mBEEF gives Ba2Mg3Al [R-3m] an average volume per atom of 31 Å^3/atom. As measured, Ba2Mg3Al (P63/mmc) has a volume of 29.41 Å³/atom (293 K, diffraction).
HSE06 gives MgZn2STeSe [C2] a computed direct gap Eg,dir of 2.454 eV.
PBEsol+DMFT predicts that Ca2FeCo3Si2P2 [C2, #5] has a computed band gap of 0.0 eV.
r2SCAN predicts that CdZn2S2Se [I-4m2] has a ρ of 4.756 g/cm^3, a mean NN distance of 2.402 angstrom, a unit-cell parameter a of 3.973 angstrom, a unit-cell parameter c of 17.09 angstrom and a mean Cd-site bond distance (CN = 4) of 2.534 angstrom.
PBEsol predicts that TaTiN2 [Cmc2_1, #36] has a formation energy per atom of -1.5 eV per atom.
r2SCAN gives Cu2MgGeS2Te2 [Fmm2, #42] (remark: without LO-TO splitting) an ω_max(Γ) of 316 cm^-1.
PET-MAD-S 1.6 (machine-learned potential) predicts that ordered AgMg0.5Hg0.5F3 [R-3, #148] has a shear modulus (VRH average) of 11.88 GPa, a modulus of elasticity (Hill average) of 33.74 GPa, a Poisson's ratio (Voigt–Reuss–Hill average) of 0.419, a vL (polycrystal) of 3.580 km s⁻¹, a transverse acoustic velocity vT in polycrystalline form of 1.333 km s⁻¹ and a Debye temperature from elastic constants of 187.9 K.
PBEsol predicts that TlHCl2 [R-3m, #166] has a bulk modulus K of 15 GPa.
rMGGAC gives K2MgCdSb2 [P-4m2] (remark: doubtful) a harmonic average of the effective mass of holes over crystal directions of 0.396 m_0.
PBEsol gives Ba2SrAg [P4/mmm, #123] a Debye temperature from elastic constants of 136.7 K.
PBEsol gives ordered Mg0.375Cd0.125Zn0.5Se [P3m1, #156] a formation energy per atom of -0.8 eV per atom.
HSE06+BSE predicts that KTaN2 [I-42d] has an exciton binding energy (lowest direct state) of 0.373 eV, a lowest dipole-allowed exciton energy of 3.278 eV and a n(589 nm) with excitonic effects of 2.613.
B3PW91 predicts that KTaF6 [Fm-3m] (on the lattice of RbTaF6) has a computed band gap of 8.8 eV.
PBEsol predicts that YAlGe [P-62m, #189] has a DOS within ~0.2 eV of EF of 0.339 states/eV per atom.
r2SCAN+rVV10 gives KAuO [I4/mmm, #139] a conduction-band effective mass of 0.55 m_0.
r2SCAN+SOC predicts that Li2ZnSnS3Se [P1, #1] (remark: doubtful: it includes the strain energy of another functional's geometry) has a formation energy per atom of -1.0 eV per atom.